Calculated properties

Experiment gives Au (Fm-3m) a C44 of 42 GPa (fcc), a Poisson's ratio of 0.42, a longitudinal speed of sound of 3240 m/s, or 3.24 km/s (293 K, hard-drawn), a transverse speed of sound of 1200 m/s (293 K, hard-drawn) and a Debye temperature of 165 K (compiled low-temperature limit). We ran PBEsol on Au (Fm-3m) and found that its elastic modulus C$_{44}$ is 37.15 GPa, its Poisson's ratio (Voigt–Reuss–Hill average) is 0.432, its polycrystalline longitudinal sound velocity is 3.305 km s⁻¹, its shear sound speed (polycrystalline) is 1.140 km s⁻¹ and its Debye temperature from elastic constants is 150.2 K.